Calculated properties

In experiments on CoSi2 (Fm-3m), the volume is 12.87 Å³/atom (diffraction). DFT-LDA predicts that fluorite-type CoSi2 (Fm-3m) has an atomic volume of 12.2 Å³/atom.

vdW-DF-cx predicts that strontium bismuth niobate (Cmc2_1, No. 36) has an enthalpy of formation of -2.41 eV atom⁻¹.

In the lab, CdSiAs2 (I-42d) shows a band gap of 1.55 eV (chalcopyrite, 298 K, direct). HSE06 with spin-orbit coupling gives chalcopyrite cadmium silicon arsenide (I-42d, No. 122) (on the r2SCAN structure) a calculated smallest direct gap of 1.38 eV.

PBE+U predicts that Na2MnGe2Se6 (I4/mcm) has an enthalpy of formation of -0.66 eV atom⁻¹.

r2SCAN0 predicts that α-Sm (R-3m) (remark: 4f moments left out) has a net spin moment of 0.01 μB/atom.

Experimentally, CuInS2 (I-42d) has a band gap of 1.5 eV (tetragonal, direct). PBE0 gives chalcopyrite copper indium sulfide (I-42d, No. 122) a calculated smallest direct gap of 1.94 eV.

HSE06+D3 predicts that BaV6O11 (P6_3/mmc, No. 194) has an enthalpy of formation of -2.77 eV atom⁻¹.

Experiment gives ScRh3 (Pm-3m) a = 3.909 Å (diffraction). r2SCAN0 gives ScRh3 (Pm-3m) a unit-cell edge length a of 3.867 angstrom.

As measured, HoPO4 (I41/amd) has a bulk modulus of 152 GPa (zircon, single crystal, 300 K, high-pressure single-crystal XRD). DFT (PBEsol) gives xenotime holmium phosphate a bulk elastic modulus of 155 GPa.

As measured, Na2SO4 (Fddd) has a refractive index of 1.484 (orthorhombic) and a size of the birefringence of 0.015 (thenardite, single crystal, at 589 nm). DFT-LDA gives sodium sulfate-V (remark: of the electrons alone, at long wavelengths) a refractive index (RI) of 1.53 and a n_max − n_min of 0.0170.

In the lab, Rb4Ge(P2S6)2 (monoclinic) shows a band gap of 3.0 eV. r2SCAN meta-GGA predicts that Rb4Ge(P2S6)2 (C2/c, No. 15) has a calculated Eg of 2.51 eV.

HSEsol gives monazite neodymium phosphate (remark: 4f levels left out) a calculated Eg of 7.53 eV.

AM05 predicts that A15 Cr3Ga (Pm-3n) has a net spin moment of 0.00 μB/atom.

B3LYP predicts that AgVO2(IO3)2 (Pccn, No. 56) (remark: it relaxed far from the starting structure) has a calculated smallest direct gap of 3.34 eV.

rVV10 gives CdCl2-type NiI2 (R-3m) an atomic volume of 29.6 Å³/atom.

Measurements on Dy2O3 (Ia-3) find a volume of 15.01 Å³/atom (diffraction). revTPSS predicts that dysprosium oxide (Ia-3, No. 206) has an atomic volume of 14.9 Å³/atom.

In the lab, YH2 (Fm-3m) shows a volume of 12.02 Å³/atom (diffraction). r2SCAN0 gives δ-yttrium dihydride (Fm-3m, No. 225) an atomic volume of 11.7 Å³/atom.

TASK gives copper iron selenide (P-42m, No. 111) (on the r2SCAN structure) a calculated Eg of 0.81 eV.

In the lab, TiCo (Pm-3m) shows a C44 of 68 GPa (rectangular parallelepiped resonance). MS2 predicts that B2 TiCo has an elastic stiffness coefficient c33 of 287 GPa, an elastic stiffness coefficient c44 of 97.1 GPa and an elastic stiffness coefficient c66 of 97.1 GPa.

As measured, Cu2MgSiS4 (Pmn21) has a band gap of 3.2 eV (orthorhombic). HSE06 with spin-orbit coupling gives Cu2MgSiS4 (Pmn2_1, No. 31) (on the r2SCAN structure) a calculated Eg of 3.07 eV.

Measurements on BaFe2Se3 (Pnma) find an ordered moment of 2.8 μB (orthorhombic Pnma, powder, for Fe, neutron scattering). BLYP predicts that BaFe2Se3 (Pnma) has a spin moment of iron of 2.93 Bohr magnetons.

Measurements on InGaO3 (β-Ga2O3 type, C2/m) find a band gap of 3.3 eV (approximate). B3LYP predicts that hexagonal InGaO3 (P6_3/mmc, No. 194) has a calculated smallest direct gap of 3.58 eV.

As measured, Zn2Mo3O8 (P63mc) has a band gap of 1.9 eV. PBE0 gives Zn2Mo3O8 (P6_3mc, No. 186) a calculated Eg of 3.76 eV.

r2SCANh gives SmPd2Al3 (P6/mmm, No. 191) a Debye temperature θD of 398 K.